DFT results

When Sb substituting for Mo in MoWN2 [Pmc2_1] (1 in every 8 substituted) is calculated with r2SCAN, the density of states within about 0.4 eV of the Fermi energy is 0.354 states/eV per atom.
When a neutral vacant Nb site in Nb3Sb [Pm-3n] (supercell size: 32 atoms) is calculated with r2SCAN, the density of states within about 0.4 eV of the Fermi energy is 0.630 states/eV per atom.
We ran PBEsol on Au substituting for Li (next to 6 Ag, 2 Li and 4 Sn) in Sn2Ag3Li3 [Pmmm] (1 in every 12 substituted) and found that its density of states within about 0.4 eV of the Fermi energy is 0.298 states/eV per atom.
We ran PBE on W substituting for Zr in HfZrCN [R3m] (x_W = 25%) and found that its density of states within about 0.4 eV of the Fermi energy is 0.276 states/eV per atom.
When Ag2PAs2Br [Pmn2_1] is calculated with PBE, the density of states within about 0.4 eV of the Fermi energy is 0.367 states/eV per atom.
When FeNi [R-3m] is calculated with LDA, the density of states within about 0.4 eV of the Fermi energy is 1.280 states/eV per atom, the spin polarization near the Fermi level is -22.52 % and the largest local magnetic moment (spin contribution) is 2.212 Bohr magnetons. When FeNi (alloy, Fm-3m) is measured, the ordered moment is 2.6 μB (for Fe, neutron diffuse scattering).
We ran PBE on a neutral Cu vacancy in CuNi2O4 [Fd-3m] (28-atom cell) and found that its density of states within about 0.4 eV of the Fermi energy is 0.468 states/eV per atom, its spin polarization near the Fermi level is 38.49 %, its net spin magnetization integrated over the cell is 1.991 Bohr magnetons and its largest local magnetic moment (spin contribution) is 0.253 Bohr magnetons.
We ran GFN1-xTB (tight binding) on Sb substituting for Si (3-fold site) in Si2CGe [P3m1] (1 in every 18 substituted) and found that its density of states within about 0.4 eV of the Fermi energy is 0.105 states/eV per atom.
When SnCdBaH2 [P3m1] is calculated with PBEsol, the density of states within about 0.4 eV of the Fermi energy is 0.052 states/eV per atom.
When C11b niobium disilicide is calculated with LDA, the density of states within about 0.4 eV of the Fermi energy is 0.344 states/eV per atom.
We ran revPBE on Ta substituting for Zr (site 1 of 2) in TiZr2HfN4 [R3m] (x_Ta = 25%) and found that its density of states within about 0.4 eV of the Fermi energy is 0.367 states/eV per atom.
When Hf substituting for Ta (6-fold site) in VTa2N3 [P-6] (x_Hf = 16.7%) is calculated with r2SCAN+rVV10, the density of states within about 0.4 eV of the Fermi energy is 0.163 states/eV per atom.
When a neutral interstitial H atom in Pt4GeSi3 [Pm] (supercell size: 32 atoms) is calculated with PBEsol, the density of states within about 0.4 eV of the Fermi energy is 0.262 states/eV per atom.
When neutral antisite Ni on the Co sublattice in NiCoSi [F-43m] (supercell size: 24 atoms) is calculated with PW91, the density of states within about 0.4 eV of the Fermi energy is 1.204 states/eV per atom, the spin polarization near the Fermi level is -52.66 %, the net spin magnetization integrated over the cell is 11.1 Bohr magnetons and the largest local magnetic moment (spin contribution) is 1.400 Bohr magnetons.
When NbTiZr [P-6m2] is calculated with r2SCAN, the density of states within about 0.4 eV of the Fermi energy is 1.286 states/eV per atom and the ΔE_mix vs. P-6m2 ZrTi2 and P-6m2 ZrNb2 is 32.66 meV atom⁻¹.
When Ag substituting for Cu in Al4CuPt [P4/mmm] (1 in every 4 substituted) is calculated with PBE, the density of states within about 0.4 eV of the Fermi energy is 0.343 states/eV per atom.
When a neutral vacant C site in Ge3Si2C [Imm2] (supercell size: 30 atoms) is calculated with PBE, the density of states within about 0.4 eV of the Fermi energy is 0.195 states/eV per atom.
We ran PBE on a neutral Mo vacancy (site 1 of 2) in WMo3N4 [P-3m1] (32-atom cell) (remark: doubtful: the average over energy may be far from the value at the Fermi level itself, and can even change the other way) and found that its density of states within about 0.4 eV of the Fermi energy is 0.394 states/eV per atom.
We ran PBE+D3(BJ) on a neutral V vacancy in MoVS4 [P-6m2] (24-atom cell) and found that its density of states within about 0.4 eV of the Fermi energy is 0.298 states/eV per atom.
We ran GFN1-xTB (tight binding) on Al substituting for Pt (site 1 of 2) in Pt3Ti2Se10 [P-3m1] (x_Al = 11.1%) and found that its density of states within about 0.4 eV of the Fermi energy is 0.802 states/eV per atom.
We ran r2SCAN+rVV10 on vanadium substituting for Mo in MoTiSe4 [P-6m2] (1 in every 4 substituted) and found that its density of states within about 0.4 eV of the Fermi energy is 0.392 states/eV per atom.
When Zr3Ru2WSi3 [Amm2] is calculated with r2SCAN, the density of states within about 0.4 eV of the Fermi energy is 0.352 states/eV per atom.
When neutral antisite Ga on the As sublattice in GaTa2Sc2As [F222] (supercell size: 36 atoms) is calculated with PBE, the density of states within about 0.4 eV of the Fermi energy is 0.561 states/eV per atom.
We ran LDA on CaMgNi4 [F-43m] and found that its density of states within about 0.4 eV of the Fermi energy is 0.897 states/eV per atom.